YCo3Si in P4/nmm by DFT-r2SCAN -> volume per atom 14.9 Å^3/atom
Ti-Os-Ir compound Ti<sub>3</sub>OsIr in Cmcm by DFT-r2SCAN -> volume per atom 15.0 Å^3/atom
silver aluminum titanium oxide AgAlTi<sub>2</sub>O<sub>6</sub> in C2/m by DFT-r2SCAN -> volume per atom 10.9 Å^3/atom
iron tungsten oxide Fe<sub>2</sub>WO<sub>6</sub> in P-31m by DFT-r2SCAN -> volume per atom 10.3 Å^3/atom [measured: Fe2WO6 (Pbcn): volume 10.59 Å³/atom (diffraction)]
BiNi3O6 in Pc by r2SCAN+U+rVV10 -> volume per atom 10.3 Å^3/atom
MAB phase Mn2AlB2 in Cmmm by DFT-r2SCAN -> volume per atom 9.6 Å^3/atom [measured: volume 9.35 Å³/atom (diffraction)]
gallium molybdenum nitride GaMo<sub>3</sub>N<sub>5</sub> in P31m by DFT-r2SCAN -> volume per atom 10.8 Å^3/atom
Ge2N in Cc by DFT-r2SCAN -> volume per atom 17.6 Å^3/atom